Computed values

* H-loss channel forming NbH4⁻ in DEA to gaseous NbH5: r2SCAN-D4//ωB97X-D3(BJ) (remark: not checked against measurements) thermodynamic threshold (T = 0 K) 0.60 eV
* gas-phase reaction between BCl3 and SiH2 yielding the insertion product BCl2SiH2Cl: PBE0-D3(BJ)//ωB97X-D3(BJ) enthalpy change from reactants to products at 298 K -240.4 kJ/mol
* AlV2C (P63/mmc): r2SCAN+rVV10 on rescaled r2SCAN geometries ΔHf -0.6 eV/atom [observed: formation enthalpy = -188 kJ/mol (give or take 0.037, at 298 K, from a reaction's equilibrium temperature)]
* adsorbate-free Co(0001), reaction HfCl4 → HfCl3* + Cl* (dissociative adsorption), 0.84 nm² cell: r2SCAN+rVV10 TS bond length of the Hf–Cl bond that is cleaved 2.62 Å, lower bound on ν‡ (imaginary mode, absolute value) 38 cm^-1